Calculated properties

Crystal; Space group; Functional; Remark; Result; observed
MnNa2Ge2Se6; I4/mcm; revPBE+D3; D3 may have made this false; "lattice constant a 7.542 Å; lattice constant c 18.659 Å"; a = 7.772, c = 19.077 Å (153 K, diffraction)
rhombohedral V2O3; -; vdW-DF2; -; "lattice constant a 5.027 Å; lattice constant c 14.406 Å"; a = 4.952, c = 14.005 Å (corundum, 298 K)
FeTe2O5Br; P2_1/c; r2SCAN+D3; -; "lattice constant a 13.400 Å; lattice constant b 6.596 Å; lattice constant c 14.295 Å; cell angle β 108.22 degrees"; -
Cs3Sb2Br9; P-3m1; AM05; -; "lattice constant a 8.079 Å; lattice constant c 9.844 Å"; a = 7.896, c = 9.699 Å (trigonal layered halide perovskite, synchrotron powder XRD)
ThSi2-type BaGe2; -; HSEsol; -; "lattice constant a 4.746 Å; lattice constant c 14.485 Å"; a = 4.755, c = 14.73 Å (alpha-ThSi2 type, high-pressure phase, X-ray diffraction)
ZrIr; Pm-3m; hybrid DFT (HSE06); -; lattice constant a 3.287 Å; a = 3.318 Å (diffraction)
WZnBa2O6; Fm-3m; vdW-DF2; -; lattice constant a 8.350 Å; a = 8.122 Å (experimental value quoted from Iwakura et al.)
AlFe3; Fm-3m; AM05; -; lattice constant a 5.658 Å; a = 5.78 Å (face-centred cubic)
YAP (AlYO3); -; PBE0; -; "lattice constant a 5.328 Å; lattice constant b 7.360 Å; lattice constant c 5.167 Å"; a = 5.32 Å (powder XRD, on the paper's own axes)
bcc W; -; PBE0; -; lattice constant a 3.165 Å; a = 3.16 Å (bcc, 298 K)
Re2P; Pnma; BLYP; -; "lattice constant a 5.615 Å; lattice constant b 3.019 Å; lattice constant c 10.315 Å"; a = 5.54, b = 2.939, c = 10.04 Å (diffraction, on the paper's own axes)
CdTbCsSe3; Cmcm; AM05; -; "lattice constant a 4.254 Å; lattice constant b 16.184 Å; lattice constant c 11.044 Å"; a = 4.261, b = 15.832, c = 11.11 Å (153 K, diffraction, on the paper's own axes)